Simulation summary

K-Mg-Bi compound KMgBi (space group P4/nmm), temperature: 300 by DFT-r2SCAN → lattice thermal conductivity in its best direction at 300 K by the Boltzmann equation in r2SCAN 3.72 W/(m K), mean lattice thermal conductivity with one isotope of each element at 300 K by the Boltzmann equation in r2SCAN 2.86 W/(m K), share of the heat-carrying phonons' scattering that is by four-phonon collisions at 300 K by the Boltzmann equation in r2SCAN 9.0 %, free path beyond which half of the heat is carried at 300 K by the Boltzmann equation in r2SCAN 32.4 nm, lattice thermal conductivity along a at 300 K by the Boltzmann equation in r2SCAN 3.72 W/(m K), lattice thermal conductivity along b at 300 K by the Boltzmann equation in r2SCAN 3.72 W/(m K) [experimental value: thermal conductivity 3.4 W/(m K) (single crystal, in the basal plane, 300 K, steady-state heater and sink)]
indium rhenium nitride InRe3N6 (space group P6322), temperature: 300 by DFT-r2SCAN → lattice thermal conductivity in its best direction at 300 K by the Boltzmann equation in r2SCAN 37.82 W/(m K), mean lattice thermal conductivity with one isotope of each element at 300 K by the Boltzmann equation in r2SCAN 27.78 W/(m K), share of the heat-carrying phonons' scattering that is by four-phonon collisions at 300 K by the Boltzmann equation in r2SCAN 3.0 %, free path beyond which half of the heat is carried at 300 K by the Boltzmann equation in r2SCAN 58.9 nm, lattice thermal conductivity along a at 300 K by the Boltzmann equation in r2SCAN 37.82 W/(m K), lattice thermal conductivity along b at 300 K by the Boltzmann equation in r2SCAN 37.82 W/(m K)